{"compound": "Hf2GeN4", "space_group": "I-42d, #122", "system": "+1.2% uniaxial deformation along [001]", "method": "DD-RSH-CAM", "theoretical direct gap Eg,dir [eV]": 3.178}
{"compound": "PbS2", "space_group": "Pnnm", "method": "HSE06 hybrid DFT", "theoretical direct gap Eg,dir [eV]": 1.656}
{"compound": "LaNbO4", "space_group": "I41/a", "system": "+0.8% biaxial strain in the (001) plane", "method": "DFT (PBEsol)", "theoretical direct gap Eg,dir [eV]": 4.211, "experiment": "unstrained LaNbO4 (monoclinic fergusonite, C2/c): band gap 4.35 eV (powder, UV-vis diffuse reflectance)"}
{"compound": "ordered Hg0.5Zn0.5C2N2S2", "space_group": "I-4, #82", "method": "DD-r2SCANH", "theoretical direct gap Eg,dir [eV]": 5.191}
{"compound": "AgCNS", "space_group": "Pnnm, #58", "system": "(001) biaxial strain, ε = +1.5%", "method": "r2SCAN+D3(BJ)+SOC", "theoretical direct gap Eg,dir [eV]": 2.724}
{"compound": "YAgSe2", "space_group": "P212121", "method": "vdW-DF2", "theoretical direct gap Eg,dir [eV]": 1.231}
{"compound": "ordered Cs0.75K0.25Au", "space_group": "Pm-3m, #221", "system": "same cell size and shape as Cs3RbAu4", "method": "HSE06 hybrid DFT", "theoretical direct gap Eg,dir [eV]": 2.158}
{"compound": "ordered Al0.75Ga0.25P0.5As0.5", "space_group": "Amm2, #38", "system": "+0.8% uniaxial deformation along [100]", "method": "DFT (PBEsol)", "theoretical direct gap Eg,dir [eV]": 1.294}
{"compound": "ordered Mg0.5Cd0.5S", "space_group": "R3m, #160", "system": "+0.5% uniaxial deformation along [0001]", "method": "evGW0@r2SCAN", "theoretical direct gap Eg,dir [eV]": 3.459}
{"compound": "AsSCl", "space_group": "P63mc, #186", "method": "rev-vdW-DF2", "theoretical direct gap Eg,dir [eV]": 1.532}
{"compound": "InAgMg2Se4", "space_group": "I-42m, #121", "method": "r2SCAN0", "theoretical direct gap Eg,dir [eV]": 3.114}
{"compound": "CuNa2AsSe4", "space_group": "I-42m, #121", "system": "same cell size and shape as Na2CuAsS4", "method": "DFT (PBEsol)", "theoretical direct gap Eg,dir [eV]": 0.221}
{"compound": "half-Heusler PdYSb", "system": "(001) biaxial strain, ε = -3.6%", "method": "DFT-LDA", "remark": "doubtful: the gap is so narrow that the bands may be crossed or inverted", "theoretical direct gap Eg,dir [eV]": 1.042}
{"compound": "trirutile-type magnesium tantalate", "system": "(001) biaxial strain, ε = +1.5%", "method": "optB88-vdW", "theoretical direct gap Eg,dir [eV]": 2.913, "experiment": "MgTa2O6 (P42/mnm): optical gap 4.28 eV (at an unstated temperature, from the absorption edge in transmission, on a single crystal)"}
{"compound": "ordered Na2AgP0.5Sb0.5", "space_group": "Amm2, #38", "method": "optB88-vdW", "theoretical direct gap Eg,dir [eV]": 0.735}
{"compound": "B2PAs", "space_group": "P-4m2, #115", "method": "AM05", "theoretical direct gap Eg,dir [eV]": 1.226}
{"compound": "Ga3Cu3SiSe8", "space_group": "P-4, #81", "method": "optPBE-vdW", "theoretical direct gap Eg,dir [eV]": 0.620}
{"compound": "BiCaS3", "space_group": "C2/m, #12", "system": "same cell size and shape as CaBiSe3", "method": "DFT (PBEsol)", "theoretical direct gap Eg,dir [eV]": 1.642}
{"compound": "ordered Sc0.25In0.25Ga0.5N", "space_group": "C2/m, #12", "system": "same cell size and shape as ScInAl2N4", "method": "HISS", "theoretical direct gap Eg,dir [eV]": 3.986}
{"compound": "monoclinic cobalt diarsenide", "method": "LC-ωPBE", "theoretical direct gap Eg,dir [eV]": 3.883, "experiment": "band gap 0.35 eV (thermal gap, approximate)"}
{"compound": "ordered Cd0.5Zn0.5S0.75Se0.25", "space_group": "Pmm2, #25", "method": "AM05", "theoretical direct gap Eg,dir [eV]": 1.171}
{"compound": "Tl2SeSO5", "space_group": "P1, #1", "method": "evGW0@r2SCAN", "theoretical direct gap Eg,dir [eV]": 5.521}
{"compound": "ordered SnGe0.5Si0.5O3", "space_group": "R3, #146", "method": "HSE06 hybrid DFT", "theoretical direct gap Eg,dir [eV]": 3.959}
{"compound": "SnZrO4", "space_group": "Cmmm, #65", "method": "MS2", "theoretical direct gap Eg,dir [eV]": 2.599}